Calculated properties

At the r2SCAN level, MnPdAl2 (space group I4/mmm) shows a largest atomic moment of 3.31 μB, a magnetisation of 0.00 T, a size of the spin polarisation at Fermi level of 0.00 % and a lead of parallel spins over the best other order of -132 meV per magnetic atom.
According to r2SCAN, Rb2NiSe3 (space group P21/m) (spin-unpolarized) has a density of 4.49 g/cm³, a cohesive energy of 2.90 eV/atom and a states at Fermi level of 0.345 per eV per atom.
According to r2SCAN+U, TaMoO4 (space group P-421m) has a bulk modulus of 228 GPa.
At the r2SCAN level, ScMnSi (space group P-62m) shows a net moment of 0.00 μB per atom.
At the r2SCAN level, CoNi4Cu (space group Pmmm) shows a volume of 10.7 Å³ per atom.
According to r2SCAN+rVV10, Ni2InSb3 (space group P1) has a density of 7.25 g/cm³, an energy above competing phases of 55 meV/atom, a cohesive energy of 3.67 eV/atom and a states at Fermi level of 0.32 per eV per atom.
At the r2SCAN+rVV10 level, the (10-11) surface of Cs7Sn7SbSe12 (space group R3) shows a surface energy of 0.19 J/m².
At the r2SCAN level, Ti2Mn2FeSb (space group P-3m1) shows a largest atomic moment of 3.02 μB, a magnetisation of 0.70 T and a size of the spin polarisation at Fermi level of 2 %.
At the r2SCAN+rVV10 level, ScGeS3 (space group R-3) shows a density of 3.27 g/cm³, an energy above competing phases of 48 meV/atom and a cohesive energy of 4.72 eV/atom.
At the r2SCAN level, Mn2CoSi3 (space group P63/mcm) shows a volume of 12.0 Å³ per atom.
According to r2SCAN+U, PbMoO3 (space group Fd-3m) has an energy of formation of -1.70 eV per atom.
According to r2SCAN+U, Mn4O5(OH)3 (space group Pm) has an energy of formation of -1.70 eV per atom.
At the r2SCAN level, Nb2Rh2B3 (space group P63/mmc) (remark: the magnetic order is undecided) shows a largest atomic moment of 0.14 μB, a magnetisation of 0.08 T, a size of the spin polarisation at Fermi level of 35 % and a lead of parallel spins over the best other order of 1 meV per magnetic atom.
At the r2SCAN level, GaSi5 (space group Pm-3n) shows a volume of 22.8 Å³ per atom.
According to r2SCAN, BeAl2O4 (space group P-3m1) has a volume of 8.2 Å³ per atom. When BeAl2O4 (Pnma) is measured, the volume is 8.16 Å³/atom (diffraction).
According to r2SCAN, perovskite NdCrO3 (remark: 4f moments left out) has a largest atomic moment of 2.34 μB, a magnetisation of 0.00 T and a lead of parallel spins over the best other order of -59 meV per magnetic atom. In the lab, it shows an ordered moment of 2.55 μB (for Cr, 4.2 K).